{"formula": "Ni₂TiTa", "sg": "P4/mmm", "xc": "DFT-PBEsol", "computed band gap [eV]": 0.00}
{"formula": "MgBi2O6", "sg": "P42/mnm", "xc": "HSE12", "computed band gap [eV]": 1.42, "experimental value": "optical gap = 1.61 eV (diffuse reflectance)"}
{"formula": "PtSrH₄", "sg": "Immm", "case": "+3.38% shear strain between [001] and [100]", "xc": "r2SCAN-L", "electron effective mass [m0]": 0.31}
{"formula": "SnNbHf₂S₈", "sg": "P2/m", "case": "-2% uniaxial strain along [001]", "xc": "DFT-r2SCAN", "D(E) averaged from about 0.4 eV below to about 0.4 eV above E_F [states/eV per atom]": 0.268}
{"formula": "NiRuSc₂", "sg": "Fm3̄m", "xc": "DFT-PBEsol", "computed band gap [eV]": 0.00}
{"formula": "La3CuO6", "sg": "P2/m", "xc": "evGW0@r2SCAN", "computed smallest valence-to-conduction band gap at the same k-point [eV]": 2.982}
{"formula": "Ti₂Ba₃O₇", "sg": "Imm2", "xc": "DFT (LDA)", "computed band gap [eV]": 2.06}
{"formula": "BiPd₂Te₃", "sg": "P3̄m1", "xc": "DFT-HSE06", "computed band gap [eV]": 0.00}
{"formula": "MnB2GeO6", "sg": "R-3", "case": "spins ferromagnetic", "xc": "DFT-PBEsol", "remark": "doubtful", "m_h* (harmonic average over directions) [m0]": 3.281}
{"formula": "AuAgBa₄O₆", "sg": "Cmcm", "case": "at 5 GPa", "xc": "DFT-PBEsol", "m_h* (harmonic average over directions) [m0]": 0.689}
{"formula": "ZrMnO₃", "sg": "R3c", "case": "+0.75% biaxial strain in the (0001) plane", "xc": "DFT-PBEsol", "magnetic moment [Bohr magnetons per atom]": 0.00}
{"formula": "C₂₆H₁₀F₄S₄", "sg": "P2₁/c", "case": "at 1 GPa", "xc": "RS-DDH", "computed smallest valence-to-conduction band gap at the same k-point [eV]": 3.396}
{"formula": "Au7Pt", "sg": "I4/mmm", "xc": "HISS", "computed band gap [eV]": 0.00}
{"formula": "MoV₃Nb₂", "sg": "R3̄m", "case": "-1% biaxial strain in the (0001) plane", "xc": "DFT-r2SCAN", "unit cell dimension a [Å]": 5.072, "cell parameter along the c axis [Å]": 12.48, "crystallographic density D_x [g/cm³]": 7.788, "mean distance to the closest neighbouring atom [Å]": 2.683, "min. Nb–1NN distance [Å]": 2.974, "largest Nb–ligand distance in the first coordination shell [Å]": 3.112}
{"formula": "AcCsS₂", "sg": "P6₃/mmc", "xc": "HSEsol", "computed band gap [eV]": 3.57}
{"formula": "Na₂GeBr₃Cl₂I", "sg": "Cm", "xc": "PET-OMat-S (machine-learned potential)", "remark": "without LO-TO splitting", "highest optical phonon frequency at Γ [cm-1]": 251}
{"formula": "CrB-type manganese monoboride", "case": "+1.6% biaxial strain in the (010) plane", "xc": "DFT (LDA)", "D(E) averaged from about 0.2 eV below to about 0.2 eV above E_F [states/eV per atom]": 0.456, "mean carrier speed at the Fermi energy [10⁵ m/s]": 2.977, "spin polarization around the Fermi energy [%]": 3.97}
{"formula": "ordered Rh₅Sn₀.₅Ge₂.₅", "sg": "Pm", "xc": "DFT-PBEsol", "computed band gap [eV]": 0.00}
{"formula": "Pb₂NiBa", "sg": "Cmcm", "case": "+1% uniaxial strain along [100]", "xc": "DFT-HSE06", "mean atomic volume [A^3/atom]": 28.3}
{"formula": "NiPt₄Co₂Fe", "sg": "P2/m", "xc": "vdW-DF2", "remark": "doubtful: it includes the strain energy of another functional's geometry", "E_form [eV atom⁻¹]": 0.05}
{"formula": "Cs5KP2", "sg": "P-6m2", "xc": "DFT-r2SCAN", "E_form [eV atom⁻¹]": -0.29}
{"formula": "hcp Pd", "sg": "P63/mmc", "xc": "MEAM (force field)", "mean atomic volume [A^3/atom]": 14.7, "experimental value": "Pd (Fm-3m): volume = 14.75 Å³/atom (diffraction)"}
{"formula": "InGeP", "sg": "R3m", "xc": "DFT-PBEsol", "remark": "without LO-TO splitting", "highest optical phonon frequency at Γ [cm-1]": 306}
{"formula": "MgAl2SnO6", "sg": "P-3m1", "case": "at 6 GPa", "xc": "HSE06+D3", "strong optical absorption onset E_onset at 10 μm⁻¹ [eV]": 6.525, "reflectivity at 589 nm [%]": 7.320, "refractive index n (λ = 589 nm)": 1.742, "extinction coefficient κ (λ = 589 nm)": 0.015, "refractive index n (λ = 193 nm)": 1.921, "extinction coefficient κ (λ = 193 nm)": 0.142}